First-principles data

compound & symmetry & measured & method & remark & result \\
\hline
NaLiCrO₄ & Cmcm & - & hybrid DFT (HSE06) & - & lattice thermal conductivity along a at 300 K by the Boltzmann equation in HSE06 2.24 W/(m K); lattice thermal conductivity along b at 300 K by the Boltzmann equation in HSE06 1.56 W/(m K); lattice thermal conductivity along c at 300 K by the Boltzmann equation in HSE06 3.59 W/(m K); free path beyond which half of the heat is carried at 300 K by the Boltzmann equation in HSE06 8.6 nm; mean lattice thermal conductivity with one isotope of each element at 300 K by the Boltzmann equation in HSE06 2.47 W/(m K); share of the heat-carrying phonons' scattering that is by four-phonon collisions at 300 K by the Boltzmann equation in HSE06 17.0 % \\
Pb2PtO6 & Pnnm & - & hybrid DFT (HSE06) & - & lattice thermal conductivity along a at 300 K by the Boltzmann equation in HSE06 8.80 W/(m K); lattice thermal conductivity along b at 300 K by the Boltzmann equation in HSE06 21.41 W/(m K); lattice thermal conductivity along c at 300 K by the Boltzmann equation in HSE06 13.62 W/(m K); free path beyond which half of the heat is carried at 300 K by the Boltzmann equation in HSE06 117.3 nm; mean lattice thermal conductivity with one isotope of each element at 300 K by the Boltzmann equation in HSE06 14.66 W/(m K); share of the heat-carrying phonons' scattering that is by four-phonon collisions at 300 K by the Boltzmann equation in HSE06 5.3 % \\
CaV3O7 & Pnma & - & hybrid DFT (HSE06) & without scattering by spins & lattice thermal conductivity along a at 300 K by the Boltzmann equation in HSE06 2.13 W/(m K); lattice thermal conductivity along b at 300 K by the Boltzmann equation in HSE06 6.60 W/(m K); lattice thermal conductivity along c at 300 K by the Boltzmann equation in HSE06 6.18 W/(m K); mean lattice thermal conductivity with one isotope of each element at 300 K by the Boltzmann equation in HSE06 5.03 W/(m K); lattice thermal conductivity in its best direction at 300 K by the Boltzmann equation in HSE06 6.60 W/(m K) \\
alpha-FeSO4 & Cmcm & - & hybrid DFT (HSE06) & without scattering by spins & lattice thermal conductivity along a at 300 K by the Boltzmann equation in HSE06 4.69 W/(m K); lattice thermal conductivity along b at 300 K by the Boltzmann equation in HSE06 3.66 W/(m K); lattice thermal conductivity along c at 300 K by the Boltzmann equation in HSE06 3.06 W/(m K); mean lattice thermal conductivity with one isotope of each element at 300 K by the Boltzmann equation in HSE06 3.82 W/(m K); lattice thermal conductivity in its best direction at 300 K by the Boltzmann equation in HSE06 4.69 W/(m K) \\
ilmenite CdSnO3 & R-3 & - & hybrid DFT (HSE06) & - & lattice thermal conductivity along a at 300 K by the Boltzmann equation in HSE06 8.33 W/(m K); lattice thermal conductivity along b at 300 K by the Boltzmann equation in HSE06 8.33 W/(m K); lattice thermal conductivity along c at 300 K by the Boltzmann equation in HSE06 5.75 W/(m K); free path beyond which half of the heat is carried at 300 K by the Boltzmann equation in HSE06 58.8 nm; mean lattice thermal conductivity with one isotope of each element at 300 K by the Boltzmann equation in HSE06 7.57 W/(m K); share of the heat-carrying phonons' scattering that is by four-phonon collisions at 300 K by the Boltzmann equation in HSE06 9.2 % \\
LiGeBO₄ & I4̄ & - & hybrid DFT (HSE06) & - & lattice thermal conductivity along a at 300 K by the Boltzmann equation in HSE06 20.24 W/(m K); lattice thermal conductivity along b at 300 K by the Boltzmann equation in HSE06 20.24 W/(m K); lattice thermal conductivity along c at 300 K by the Boltzmann equation in HSE06 20.36 W/(m K); free path beyond which half of the heat is carried at 300 K by the Boltzmann equation in HSE06 63.1 nm; mean lattice thermal conductivity with one isotope of each element at 300 K by the Boltzmann equation in HSE06 21.10 W/(m K); share of the heat-carrying phonons' scattering that is by four-phonon collisions at 300 K by the Boltzmann equation in HSE06 4.2 % \\
chalcopyrite BeSnP₂ & - & - & hybrid DFT (HSE06) & - & lattice thermal conductivity along a at 300 K by the Boltzmann equation in HSE06 39.36 W/(m K); lattice thermal conductivity along b at 300 K by the Boltzmann equation in HSE06 39.36 W/(m K); lattice thermal conductivity along c at 300 K by the Boltzmann equation in HSE06 35.73 W/(m K); free path beyond which half of the heat is carried at 300 K by the Boltzmann equation in HSE06 453.2 nm; mean lattice thermal conductivity with one isotope of each element at 300 K by the Boltzmann equation in HSE06 45.39 W/(m K); share of the heat-carrying phonons' scattering that is by four-phonon collisions at 300 K by the Boltzmann equation in HSE06 6.0 % \\
NaLuO₂ & R3̄m & - & hybrid DFT (HSE06) & - & lattice thermal conductivity along a at 300 K by the Boltzmann equation in HSE06 12.72 W/(m K); lattice thermal conductivity along b at 300 K by the Boltzmann equation in HSE06 12.72 W/(m K); lattice thermal conductivity along c at 300 K by the Boltzmann equation in HSE06 4.36 W/(m K); free path beyond which half of the heat is carried at 300 K by the Boltzmann equation in HSE06 32.4 nm; mean lattice thermal conductivity with one isotope of each element at 300 K by the Boltzmann equation in HSE06 9.93 W/(m K); share of the heat-carrying phonons' scattering that is by four-phonon collisions at 300 K by the Boltzmann equation in HSE06 8.6 % \\
Mg₂Ga₂Te₅ & P3̄m1 & - & HSE06+D3 & - & lattice thermal conductivity along a at 300 K by the Boltzmann equation in HSE06 4.23 W/(m K); lattice thermal conductivity along b at 300 K by the Boltzmann equation in HSE06 4.23 W/(m K); lattice thermal conductivity along c at 300 K by the Boltzmann equation in HSE06 1.10 W/(m K); share of the heat-carrying phonons' scattering that is by four-phonon collisions at 300 K by the Boltzmann equation in HSE06 14.5 %; lattice thermal conductivity in its best direction at 300 K by the Boltzmann equation in HSE06 4.23 W/(m K); free path beyond which half of the heat is carried at 300 K by the Boltzmann equation in HSE06 20.5 nm \\
wurtzstannite Cu₂ZnSnS₄ & - & Cu2ZnSnS4 (I-4): thermal conductivity 4.72 W/(m K) (300 K), thermal conductivity 5.1 W/(m K) (single crystal, 295 K, 3-omega method) & hybrid DFT (HSE06) & - & lattice thermal conductivity along a at 300 K by the Boltzmann equation in HSE06 9.02 W/(m K); lattice thermal conductivity along b at 300 K by the Boltzmann equation in HSE06 7.80 W/(m K); lattice thermal conductivity along c at 300 K by the Boltzmann equation in HSE06 9.21 W/(m K); free path beyond which half of the heat is carried at 300 K by the Boltzmann equation in HSE06 249.0 nm; mean lattice thermal conductivity with one isotope of each element at 300 K by the Boltzmann equation in HSE06 8.76 W/(m K); share of the heat-carrying phonons' scattering that is by four-phonon collisions at 300 K by the Boltzmann equation in HSE06 17.7 % \\
SrYScTe₄ & P2/m & - & hybrid DFT (HSE06) & - & lattice thermal conductivity along a at 300 K by the Boltzmann equation in HSE06 3.04 W/(m K); lattice thermal conductivity along b at 300 K by the Boltzmann equation in HSE06 3.22 W/(m K); lattice thermal conductivity along c at 300 K by the Boltzmann equation in HSE06 1.86 W/(m K); free path beyond which half of the heat is carried at 300 K by the Boltzmann equation in HSE06 19.3 nm; mean lattice thermal conductivity with one isotope of each element at 300 K by the Boltzmann equation in HSE06 2.66 W/(m K); share of the heat-carrying phonons' scattering that is by four-phonon collisions at 300 K by the Boltzmann equation in HSE06 6.6 % \\
CuInTeS & I212121 & - & hybrid DFT (HSE06) & - & lattice thermal conductivity along a at 300 K by the Boltzmann equation in HSE06 4.95 W/(m K); lattice thermal conductivity along b at 300 K by the Boltzmann equation in HSE06 4.60 W/(m K); lattice thermal conductivity along c at 300 K by the Boltzmann equation in HSE06 4.24 W/(m K); free path beyond which half of the heat is carried at 300 K by the Boltzmann equation in HSE06 92.0 nm; mean lattice thermal conductivity with one isotope of each element at 300 K by the Boltzmann equation in HSE06 4.63 W/(m K); share of the heat-carrying phonons' scattering that is by four-phonon collisions at 300 K by the Boltzmann equation in HSE06 16.1 % \\